According to LDA+SOC, NiAs-type MgTe (P63/mmc) has a cell volume per atom of 25.1 Å³/atom. Measurements on MgTe (P63mc) find a volume of 32.42 Å³/atom (diffraction). At the DFT-PBEsol level, hexagonal CsLaO2 (P6_3/mmc, hexagonal) (on the lattice of FrLaO2) shows a calculated min. direct gap of 2.881 eV. According to HSE06+D3, hexagonal TeAsCl (P6_3mc, hexagonal) (+2.4% uniaxial strain along [1-100]) has a strain averaged over the two transverse directions of -0.566 %. At the DFT (LDA) level, triclinic MgZn3CdTe5 (P1, triclinic) (remark: doubtful: it includes the strain energy of another functional's geometry) shows an excess enthalpy over a mechanical mixture of I-4 MgZn4Te5 and I-4 MgCd4Te5 of 1.397 meV per atom. According to PET-OMat-S+D3(BJ) (machine-learned potential), CsKMg2SbAs (Imm2) has a transverse elastic wave velocity in the polycrystal of 1.881 km/s and a θD from elastic constants of 197.7 K. At the DFT-r2SCAN level, VNbMo6 (Amm2) shows a mass density of 9.586 g cm⁻³, an average nearest-neighbor distance ⟨dNN⟩ of 2.709 angstrom, an a of 4.447 angstrom, a lattice constant b of 6.299 angstrom, a lattice parameter c of 8.900 angstrom and a ⟨dNN⟩ (V site, 8-fold coordination) of 2.722 angstrom. At the DFT-PBEsol level, trigonal BaHfV2O8 (P-3m1, trigonal) (+1% biaxial strain in the (10-10) plane) shows a calculated band gap of 3.11 eV. According to Stillinger-Weber (force field), orthorhombic ordered CdS0.4Te0.6 (Imm2, orthorhombic) has a cell volume per atom of 30.0 Å³/atom. At the r2SCAN+rVV10 level, NaRuF6 (R-3) (+1% biaxial strain in the (0001) plane) shows a magnetic moment per atom of 0.38 μ_B/atom. At the DFT-r2SCAN level, rhombohedral Zr2RuAl3 (R-3m, rhombohedral) shows a cell volume per atom of 17.1 Å³/atom. At the DFT-PBEsol level, Cs2MgPbSe2S2 (C2) shows a directional harmonic mean hole mass ⟨1/mh*⟩⁻¹ of 0.721 m_e, a Voigt–Reuss–Hill shear modulus of 10.91 GPa, a Hill Young's modulus EH of 27.90 GPa, a maximum phonon frequency at Γ (simulation cell) of 308.2 cm-1, an excess enthalpy over a mechanical mixture of I-42m Cs2MgPbSe4 and I-42m Cs2MgPbS4 of 4.037 meV per atom and a Poisson's ratio (Voigt–Reuss–Hill average) of 0.279. According to DFT-HSE06, tetragonal MoZn2Al (P4/mmm, tetragonal) has a lowest zone-center optical phonon frequency (negative if imaginary) of 170.4 cm-1. According to DFT-PBEsol, tetragonal Ag2ZnPbS4 (I-4, tetragonal) (remark: without LO-TO splitting) has a top zone-centre optical mode of 293 cm-1. According to PET-OMAD-S (machine-learned potential), tetragonal MgAg2PbS4 (P-42m, tetragonal) has a C44 of 24.11 GPa, a Poisson's ratio (Voigt–Reuss–Hill average) of 0.361, a polycrystalline P-wave velocity of 3.950 km/s, a transverse elastic wave velocity in the polycrystal of 1.840 km/s and a θD from elastic constants of 213.8 K. According to DFT-PBEsol, hexagonal YHfB4 (P6/mmm, hexagonal) (1 + 1 superlattice) has a ΔEf of -0.87 eV per atom. At the DFT (LDA) level, rhombohedral LaIrCuZn (R3m, rhombohedral) (on the lattice of SrIrCuZn) shows an average DOS within approximately ±0.2 eV of the Fermi level of 0.512 states/eV per atom and a ⟨vF⟩ of 4.209 10⁵ m/s.